Calculated properties

Ag3AsSe4 in I-42m; r2SCAN+rVV10; ε1 at 633 nm: 7.3; dielectric loss factor ε″ at 633 nm wavelength: 2.8
TaPd5Au2 in I4/mmm; DFT (r2SCAN); colour parameter L*: 84; a* (CIELAB colour): -1; CIELAB b* (+ yellow, − blue): 3; C* (CIELAB color): 3
ZnIn3AsTe4 in P1; r2SCAN+rVV10; electron band mass: 0.11 m_0
AgH2F3 in C2/c; r2SCAN shifted to the HSE06 gap; threshold energy for direct absorption of 1 per micrometer: 5.24 eV; calculated absorption onset relative to the band gap: 0.92 eV; threshold energy for direct absorption of 10 per micrometer: 7.50 eV; absorption coefficient at 589 nm from direct transitions: 0.00 per μm; ideal PCE at 0.5 μm absorber thickness (direct transitions only): 0.0 %
Sr2CrBr6 in P21/c; r2SCAN+U+rVV10; average volume per atom: 29.3 Å3/atom
Sr2Rh4GaAs3 in P-4m2; DFT (r2SCAN); volume-specific absorption cross-section σ_abs/V of a small sphere in H₂O (400–700 nm): 25 μm²/μm³; volume-specific absorption cross-section σ_abs/V of a small sphere in H₂O (700–1350 nm): 5.7 μm²/μm³
PrCoGe in P4/nmm; DFT (r2SCAN); average volume per atom: 20.5 Å3/atom; vs observed: volume = 19.67 Å³/atom (diffraction)
Y4PtSe2S in P2/m; DFT (r2SCAN) (remark: metallic, and in good metals electrons carry most of the heat); bulk-to-shear modulus ratio: 1.83; speed of sound (longitudinal): 4.48 km/s; shear sound velocity: 2.52 km/s; average speed of sound: 2.81 km/s; Debye temp.: 291 K; theoretical minimum κL: 0.64 W/(m·K)
Ba3Sb2O7 in I4/mmm; DFT (r2SCAN); 5d-projected local density of states at the Fermi level per eV per barium atom: 0.012; 5s-projected local density of states at the Fermi level per eV per antimony atom: 0.28; 5p-projected local density of states at the Fermi level per eV per antimony atom: 0.081; 2p-projected local density of states at the Fermi level per eV per oxygen atom: 0.10
V3GeN in Cmcm; DFT (r2SCAN); colour parameter L*: 81; a* (CIELAB colour): 1; CIELAB b* (+ yellow, − blue): 7; C* (CIELAB color): 7
MgSn2Bi in P21/m; r2SCAN+rVV10; interband imaginary permittivity ε″ at 0.5 eV: 69; interband imaginary permittivity ε″ at 0.75 eV: 59; interband imaginary permittivity ε″ at 1 eV: 56; interband imaginary permittivity ε″ at 1.25 eV: 50; interband imaginary permittivity ε″ at 1.5 eV: 55; interband imaginary permittivity ε″ at 2 eV: 31
RuV3S6 in P6322; DFT (r2SCAN); average volume of ruthenium atoms by Bader partitioning: 13.7 Å3; average volume of vanadium atoms by Bader partitioning: 9.2 Å3; average volume of sulfur atoms by Bader partitioning: 19.5 Å3
Au8Zn2Sb in C2/m; DFT (r2SCAN); unscreened intraband plasma energy: 5.77 eV; lowest bare plasma energy over all polarisations: 5.71 eV; localized surface plasmon resonance quality factor −ε1/ε2 at 633 nm: 0.88; solar absorptance αs (opaque): 25 %; visible light transmittance of a 10 nm film: 22 %; hyperbolic window width: 0.00 eV
SrVH2O in I4/mcm; DFT (r2SCAN); electron band mass: 2.10 m_0
Ti2Te3 in R-3; r2SCAN+rVV10; magnetization: 0.077 T; Fermi-level spin polarization: 0.0 %
CaTe in Pm-3m; r2SCAN+rVV10; linear pressure coefficient of Eg: -55.7 meV/GPa; calculated change in band gap per unit volumetric strain: 2.47 eV; calculated volume deformation potential of the minimum direct band gap: 2.47 eV; bulk modulus of elasticity: 44.4 GPa; vs observed: CaTe (rocksalt, Fm-3m): bulk modulus = 41.8 GPa